At the DFT (PBEsol) level, hexagonal La2O3 in P-3m1 shows a static relative permittivity of 26. In the lab, it shows a static permittivity of 30 (hexagonal).
At the DFT (PBEsol) level, wurtzite GaP (-0.75% biaxial strain parallel to (0001)) shows a static relative permittivity of 12. When unstrained GaP (zincblende, F-43m) is measured, the static permittivity is 11.1 (300 K).
At the DFT (PBEsol) level, zinc-blende ZnS in F-43m (+2% biaxial strain in the (001) plane) shows a static relative permittivity of 9. Experiment gives unstrained ZnS (F-43m) a static permittivity of 8.9 (300 K, oscillator fit to infrared reflectivity).
According to DFT (PBE), beta-Si$_{3}$N$_{4}$ has a static relative permittivity of 8. In the lab, it shows a static permittivity of 7.9 (β, ceramic, 298 K).
According to DFT (PBEsol), cubic CdF$_{2}$ has a static relative permittivity of 8. When CdF2 (Fm-3m) is measured, the static permittivity is 8.33 (300 K, at 0.1-10 MHz).
According to DFT (PBEsol), ordered Mg$_{0.5}$Zn$_{0.5}$Se in No. 156 has a static relative permittivity of 9.
At the DFT (PBE) level, ordered AlP$_{0.5}$As$_{0.5}$ in No. 115 shows a static relative permittivity of 11.
At the r2SCAN meta-GGA level, β-BeO (+1% biaxial strain parallel to (001)) shows a static relative permittivity of 7. Experiment gives unstrained BeO (P63mc) a static permittivity of 7.35 (293 K, dielectric measurement at 2 MHz).
At the DFT (PBE) level, ordered Sc$_{0.5}$Ga$_{0.5}$N in No. 166 shows a static relative permittivity of 53.
According to DFT (PBEsol), ordered ZnGa$_{0.5}$In$_{1.5}$O$_{4}$ in No. 166 has a static relative permittivity of 12.
According to r²SCAN+D3(BJ)-ATM, w-BN in P63mc (+0.8% biaxial strain in the (10-10) plane) has a static relative permittivity of 7. Experimentally, unstrained BN (phase not stated) has a static permittivity of 7.1.
At the DFT (PBEsol) level, low quartz (SiO$_{2}$) (uniaxial strain ε = +2.4% along [0001]) shows a static relative permittivity of 5. Experimentally, unstrained SiO2 (quartz, P3121) has a static permittivity of 4.5 (approximate).
According to DFT (PBE), ordered Cd$_{0.5}$Zn$_{0.5}$S in No. 115 (ε$_{biax}$ = -4.5% in the (001) plane, all other strains zero) has a static relative permittivity of 9.
At the DFT (PBE) level, Cd$_{2}$ZnS$_{3}$ in No. 44 (external pressure of 3 GPa) shows a static relative permittivity of 9.
According to PBE+D3(BJ), HfCl$_{4}$ in No. 15 has a static relative permittivity of 6.
According to DFT-LDA, KLi$_{2}$BN$_{2}$ in No. 139 (+1.5% biaxial strain parallel to (110)) has a static relative permittivity of 12.
According to DFT (PBEsol), TiGe$_{3}$O$_{8}$ in No. 71 (in the SiGe$_{3}$O$_{8}$ lattice) has a static relative permittivity of 22.
According to PBE+D3(BJ), WSSe in No. 164 (+3% biaxial strain parallel to (0001)) has a static relative permittivity of 13.
At the DFT (PBE) level, 2H-SiC in No. 186 (+0.5% biaxial strain parallel to (0001)) shows a static relative permittivity of 11. Experimentally, unstrained SiC (6H, P63mc) has a static permittivity of 9.7 (298 K).
According to DFT (PBEsol), MgS in No. 216 has a static relative permittivity of 7. In the lab, MgS (rock salt, Fm-3m) shows a static permittivity of 11.
According to DFT (PBEsol), Ba2ZnMoO6 in Fm-3m (at 12 GPa) has a static relative permittivity of 26.
At the DFT (PBEsol) level, B$_{4}$N$_{3}$P in No. 8 (-0.75% biaxial strain parallel to (001)) shows a static relative permittivity of 9.
At the DFT (PBE) level, anatase TiO2 in I41/amd shows a static relative permittivity of 59. Measurements on it find a static permittivity of 31 (anatase, average over directions).
At the DFT (PBE) level, Cu2GaAlO4 in P-3m1 shows a static relative permittivity of 10.